Computed values

rVV10 predicts that PtNiSe4 (platinum nickel selenide) [C2/m] (remark: without LO-TO splitting) has a highest-frequency Γ mode without LO–TO splitting of 240 cm^-1.

vdW-DF-cx gives CdSnO3 (cadmium tin oxide) [C2/m] a theoretical minimum direct band gap of 0.826 eV. As measured, CdSnO3 (Pnma) has a band gap of 3.0 eV (powder).

GGA-PBEsol gives intermetallic NbAgGa2 [P4/mmm] a density of states within about 0.2 eV of the Fermi energy of 0.301 states/eV per atom, a free-carrier plasma energy averaged over all directions of 4.981 eV, a Drude ħω_p (ab-plane component) of 4.835 eV, a c-axis Drude plasma frequency of 5.261 eV, a product of resistivity and electron mean free path, averaged over directions of 16.62 10⁻¹⁶ Ω m² and a basal-plane ρλ of 17.69 10⁻¹⁶ Ω m².

SevenNet-0 (machine-learned potential) predicts that Sc3Se2S [Immm] (+1% uniaxial strain parallel to [001]) (remark: without LO-TO splitting) has a highest-frequency Γ mode without LO–TO splitting of 260 cm^-1.

DFT-LDA predicts that intermetallic Mg2Pd2Al [Immm] has a volume per atom of 16.7 A^3/atom.

HSE06 hybrid DFT gives Ga4As3Bi [P-43m] (remark: without LO-TO splitting) a highest-frequency Γ mode without LO–TO splitting of 248 cm^-1.

PET-OMat-S (machine-learned potential) gives intermetallic Sc2ZnAl3 [R-3m] a C44 of 64.38 GPa, a Voigt-Reuss-Hill Poisson ratio ν_VRH of 0.190, a longitudinal sound velocity v_l (polycrystalline) of 6.832 km/s, a polycrystalline transverse sound velocity of 4.228 km/s and a Debye characteristic temperature from elastic data of 531.4 K.

r2SCAN meta-GGA gives intermetallic Ba2GaAl7 [P-4m2] a theoretical band gap of 0.00 eV.

r2SCAN meta-GGA gives TiIn [Pmma] a density of 7.063 g/cm3, an avg. NN distance r_NN of 2.899 Å, a lattice constant a of 4.898 Å, a unit-cell parameter b of 3.017 Å, a unit cell dimension c of 5.177 Å and a mean bond length between the In site and its 12 nearest neighbours of 3.012 Å.

MS0 gives MgZn2S3 (magnesium zinc sulfide) [I-4m2] (sheared by +1.5% between the [001] and [110] axes) a theoretical band gap of 3.12 eV.

GGA-PBEsol predicts that K2HOCl [P21/m] (+2% uniaxial strain along [001], other dimensions held) (remark: without LO-TO splitting) has a highest-frequency Γ mode without LO–TO splitting of 3646 cm^-1.

RPA@r2SCAN predicts that Cs2Se (cesium selenide) [Fm-3m] has a formation energy of -1.30 eV per atom.